[HISS] CuAu-ordered copper indium sulfide [P4̄m2, #115], substitutional O impurity at the S site, substitution level 1/16: calculated largest spacing between adjacent energy levels near the Fermi level = 1.630 eV, calculated HOMO-LUMO energy gap ΔE_HL = 1.630 eV; vs measured: undoped CuInS2 (I-42d): band gap = 1.5 eV (optical absorption and thermoreflectance)
[SCAN+rVV10] Pb7S2Te5 [P-1]: calculated largest spacing between adjacent energy levels near the Fermi level = 0.738 eV, calculated HOMO-LUMO energy gap ΔE_HL = 0.738 eV
[WC] monoclinic GaInN₃Sc [C2/m, #12], substitutional Sn impurity at the Ga site (site 1 of 2), substitution level 1/4: calculated largest spacing between adjacent energy levels near the Fermi level = 1.298 eV, calculated HOMO-LUMO energy gap ΔE_HL = 0.000 eV
[DFT-HSE06] HfSnGe2O8 [C2/m], N substituting for O (next to 1 Ge, 1 Hf and 1 Sn), 1 in 24: calculated largest spacing between adjacent energy levels near the Fermi level = 2.992 eV, calculated HOMO-LUMO energy gap ΔE_HL = 2.992 eV, total spin moment per cell = 1 Bohr magnetons, largest local magnetic moment (spin contribution) = 0.691 Bohr magnetons
[DFT-HSE06] cubic Ba₂O₆SeSr [Fm3̄m, #225], substitutional H impurity at the O site, substitution level 1/24 (remark: doubtful: a missing or small moment may come from starting with too little spin, or none): calculated largest spacing between adjacent energy levels near the Fermi level = 2.509 eV, calculated HOMO-LUMO energy gap ΔE_HL = 0.000 eV
[DFT-HSE06] layered lithium niobite, substitutional W impurity at the Nb site, substitution level 1/8: calculated largest spacing between adjacent energy levels near the Fermi level = 2.049 eV, calculated HOMO-LUMO energy gap ΔE_HL = 0.000 eV
[WC] monoclinic Ba₂SSe₃Si [P2₁/m, #11], substitutional P impurity at the Se site (site 1 of 2), 16.7% P doping: calculated largest spacing between adjacent energy levels near the Fermi level = 1.877 eV, calculated HOMO-LUMO energy gap ΔE_HL = 0.000 eV
[DFT-PBEsol] monoclinic ordered YIn₀.₅Al₀.₅N₂ [Pm, #6], neutral vacant N site (site 4 of 4), 32-atom supercell (remark: doubtful: the moment doesn't fit the electron count, so bands are partly filled on this k-mesh): calculated largest spacing between adjacent energy levels near the Fermi level = 0.831 eV, calculated HOMO-LUMO energy gap ΔE_HL = 0.000 eV
[DFT-HSE06] tetragonal AsGa₄NP₂ [P4̄m2, #115], substitutional S impurity at the P site, substitution level 1/8: calculated largest spacing between adjacent energy levels near the Fermi level = 0.939 eV, calculated HOMO-LUMO energy gap ΔE_HL = 0.000 eV
[DFT-HSE06] rhombohedral BiGaO₃ [R3̄, #148], substitutional N impurity at the O site, substitution level 1/24 (remark: doubtful: it relaxed to a cell whose proportions differ from the given one's by over 8%): calculated largest spacing between adjacent energy levels near the Fermi level = 2.902 eV, calculated HOMO-LUMO energy gap ΔE_HL = 2.902 eV, total spin moment per cell = 1 Bohr magnetons, largest local magnetic moment (spin contribution) = 0.729 Bohr magnetons
[DFT-HSE06] rhombohedral HfIn₂MgO₆ [R3, #146], substitutional Si impurity at the In site (site 1 of 2), substitution level 1/8: calculated largest spacing between adjacent energy levels near the Fermi level = 3.909 eV, calculated HOMO-LUMO energy gap ΔE_HL = 0.000 eV
[PBE0] rhombohedral Cd₄O₇SeZn₄ [R3m, #160], widely separated impurity pair: calculated largest spacing between adjacent energy levels near the Fermi level = 1.168 eV, calculated HOMO-LUMO energy gap ΔE_HL = 1.168 eV
[HSEsol] FeSi-type ruthenium monosilicide: calculated largest spacing between adjacent energy levels near the Fermi level = 0.750 eV, calculated HOMO-LUMO energy gap ΔE_HL = 0.750 eV; vs measured: band gap = 0.31 eV (activated resistivity)
[DFT-HSE06] In3Al3P5As [P1]: calculated largest spacing between adjacent energy levels near the Fermi level = 2.236 eV, calculated HOMO-LUMO energy gap ΔE_HL = 2.236 eV
[DFT-HSE06] monoclinic Mn₃Ni₂O₈ [C2/m, #12], substitutional Fe impurity at the Ni site, substitution level 1/8: calculated largest spacing between adjacent energy levels near the Fermi level = 1.539 eV, calculated HOMO-LUMO energy gap ΔE_HL = 1.266 eV, total spin moment per cell = 18 Bohr magnetons, largest local magnetic moment (spin contribution) = 3.564 Bohr magnetons
[DFT-HSE06] monoclinic C₃Si₂ [Cm, #8], neutral vacant C site (site 3 of 6), 50-atom supercell: calculated largest spacing between adjacent energy levels near the Fermi level = 0.607 eV, calculated HOMO-LUMO energy gap ΔE_HL = 0.607 eV
[GAM] hexagonal BaO₉Si₄ [P6̄c2, #188], substitutional Sb impurity at the Si site (6-fold site), substitution level 1/8: calculated largest spacing between adjacent energy levels near the Fermi level = 2.271 eV, calculated HOMO-LUMO energy gap ΔE_HL = 0.168 eV
[DFT-HSE06] RuAsP [P2/m]: calculated largest spacing between adjacent energy levels near the Fermi level = 0.719 eV, calculated HOMO-LUMO energy gap ΔE_HL = 0.719 eV; vs measured: RuAsP (phase not stated): optical gap = 0.8 eV (298 K, approximate, sintered powder, diffuse reflectance)
[DFT-HSE06] monoclinic AcBiK₂Se₄ [P2/m, #10], neutral vacant Bi site, 32-atom supercell (remark: doubtful: the run may have ended in a false, metastable or unconverged electronic or spin state): calculated largest spacing between adjacent energy levels near the Fermi level = 2.476 eV
[DFT (LDA)] STeW, substitutional In impurity at the W site (6-fold site) in a sheet, substitution level 1/12: calculated largest spacing between adjacent energy levels near the Fermi level = 0.328 eV, calculated HOMO-LUMO energy gap ΔE_HL = 0.000 eV
[DFT-HSE06] orthorhombic La₂N₃OTa [Immm, #71], neutral vacant Ta site, 35-atom supercell: calculated largest spacing between adjacent energy levels near the Fermi level = 0.562 eV, calculated HOMO-LUMO energy gap ΔE_HL = 0.152 eV, total spin moment per cell = 1 Bohr magnetons, largest local magnetic moment (spin contribution) = 0.749 Bohr magnetons
[r2SCAN+D3(BJ)] orthorhombic Ba₃O₇Sr₄ [Immm, #71]: calculated largest spacing between adjacent energy levels near the Fermi level = 2.855 eV, calculated HOMO-LUMO energy gap ΔE_HL = 2.855 eV
[DFT-HSE06] trigonal Br₆HgRbSc [P312, #149], neutral vacant Br site, 27-atom supercell: calculated largest spacing between adjacent energy levels near the Fermi level = 1.692 eV, calculated HOMO-LUMO energy gap ΔE_HL = 0.879 eV, total spin moment per cell = 1 Bohr magnetons, largest local magnetic moment (spin contribution) = 0.409 Bohr magnetons
[DFT-HSE06] triclinic AsBa₂Ge₂Se₇Sr₂ [P1, #1], pair in the middle configuration: calculated largest spacing between adjacent energy levels near the Fermi level = 1.397 eV, calculated HOMO-LUMO energy gap ΔE_HL = 1.397 eV